DFT results

Formula & Symmetry & System & Functional & Remark & Result & experimental value \\
\hline
monoclinic ZrO2 & P21/c & at 10 GPa & PBEsol & - & mean atomic volume 10.9 A^3/atom & ZrO2 (P21/c) at ambient pressure: volume 11.88 Å³/atom (diffraction) \\
tetragonal LaTi2Ir2 & I4/mmm, no. 139 & - & TM & - & D(E) averaged from about 0.2 eV below to about 0.2 eV above EF 0.990 states/eV per atom & - \\
tetragonal platinum monosulfide (PtS) & P42/m, no. 84 & - & rev-vdW-DF2 & - & calculated smallest direct gap 0.290 eV & PtS (P42/mmc): optical gap 0.8 eV (298 K) \\
rhombohedral CaSc2ZrO6 & R-3, no. 148 & - & HSE06 & without LO-TO splitting & highest-frequency Γ mode without LO–TO splitting 637 1/cm & - \\
orthorhombic MgZnAl & Imma, no. 74 & - & PET-OMAD-S (machine-learned potential) & without LO-TO splitting & highest-frequency Γ mode without LO–TO splitting 390 1/cm & - \\
rhombohedral Cd6ZnTe7 & R3m, no. 160 & - & PET-OMat-S (machine-learned potential) & - & mean atomic volume 35.4 A^3/atom & - \\
tetragonal Zr3Zn2Sn & P4/mmm, no. 123 & - & r²SCAN & - & D(E) averaged from about 0.4 eV below to about 0.4 eV above EF 0.724 states/eV per atom; highest Γ-point phonon frequency of the simulation cell 240.2 1/cm & - \\
trigonal Sn3S4Se2 & P3m1, no. 156 & - & LAK & - & calculated band gap Eg 1.49 eV & - \\
tetragonal TiSiC2 & P-4m2, no. 115 & ε_[001] = -1%, uniaxial & PBEsol on HSE06 bands + SOC & - & isotropic average of the electron mobility at T = 300 K 214.4 cm²/(V s); μn (∥ stress, 300 K) 114.8 cm²/(V s); mean electron mobility transverse to the applied stress at 300 K 264.2 cm²/(V s); one-third of the trace of the hole mobility tensor at 300 K 250.9 cm²/(V s); μh along the stress axis at 300 K 337.9 cm²/(V s); average μh normal to the stress axis at 300 K 207.3 cm²/(V s) & - \\
monoclinic ordered Sr0.5Ca0.5O2 & C2, no. 5 & - & r²SCAN & - & harmonic average of the effective mass of holes over crystal directions 1.586 mₑ & - \\
hexagonal Hf2SiC & P63/mmc, no. 194 & in the Hf2SiN lattice & r²SCAN & - & D(E) averaged from about 0.2 eV below to about 0.2 eV above EF 0.285 states/eV per atom & - \\
MgY3C & Pm-3m & - & LDA & - & Poisson's ratio from the Hill-averaged bulk and shear moduli 0.257; longitudinal wave velocity of the polycrystalline aggregate 5.492 km/s; isotropic aggregate VS 3.141 km/s; ΘD (elastic) 364.2 K & - \\